{"formula": "Zr₃SiO₈", "sg": "I-42m, No. 121", "xc": "hybrid DFT (HSE06)", "calculated energy band gap [eV]": 5.7}
{"formula": "Y₂CuSe", "sg": "R-3m, No. 166", "xc": "hybrid DFT (HSE06)", "calculated energy band gap [eV]": 0.0}
{"formula": "ZnInGaO₄", "sg": "R3m, No. 160", "xc": "DD-RSH-CAM with spin-orbit coupling", "calculated energy band gap [eV]": 4.4, "expt.": "ZnInGaO4 (R-3m): band gap 3.27 eV (powder, optical gap)"}
{"formula": "foordite (SnNb₂O₆)", "xc": "DD-r2SCANH with spin-orbit coupling", "calculated energy band gap [eV]": 2.8, "expt.": "optical gap 2.3 eV (powder, diffuse reflectance)"}
{"formula": "LaCdAsO", "sg": "P4/nmm, No. 129", "xc": "hybrid DFT (HSE06)", "calculated energy band gap [eV]": 1.9}
{"formula": "Bi2TeS2", "sg": "R3m", "xc": "hybrid DFT (HSE06)", "calculated energy band gap [eV]": 1.1}
{"formula": "ordered Cd₀.₂₅Zn₀.₇₅O", "sg": "P-43m, No. 215", "xc": "hybrid DFT (HSE06)", "calculated energy band gap [eV]": 1.9, "expt.": "Cd0.25Zn0.75O (alloy, P63mc): band gap 2.46 eV (film, near-band-edge luminescence)"}
{"formula": "gamma-LiBO₂", "xc": "hybrid DFT (HSE06)", "calculated energy band gap [eV]": 9.2, "expt.": "LiBO2 (P21/c): optical gap 7.56 eV (vacuum-UV transmission cutoff)"}
{"formula": "Cd₃Te₂Se", "sg": "Cc, No. 9", "xc": "an optimally tuned hybrid with spin-orbit coupling", "calculated energy band gap [eV]": 1.7}
{"formula": "In4Te3Se", "sg": "P2/c", "xc": "hybrid DFT (HSE06)", "calculated energy band gap [eV]": 0.0}
{"formula": "MgNiAs₂O₇", "sg": "P2₁/c, No. 14", "xc": "r2SCAN+U", "calculated energy band gap [eV]": 3.6}
{"formula": "CaY₂Se₂S₂", "sg": "P2/m, No. 10", "xc": "DD-RSH-CAM with spin-orbit coupling", "calculated energy band gap [eV]": 2.8}
{"formula": "Cu₂ZnGeTeS₃", "sg": "P1, No. 1", "xc": "hybrid DFT (HSE06)", "calculated energy band gap [eV]": 1.5}
{"formula": "stannite CuZn₂GaSe₄", "xc": "DD-r2SCANH with spin-orbit coupling", "calculated energy band gap [eV]": 1.9}
{"formula": "Hf6CoBi2", "sg": "P-62m", "xc": "DFT (r2SCAN)", "calculated energy band gap [eV]": 0.0}
{"formula": "stannite Cu₂MgSnS₄", "xc": "hybrid DFT (HSE06)", "calculated energy band gap [eV]": 1.5, "expt.": "band gap 1.6 eV"}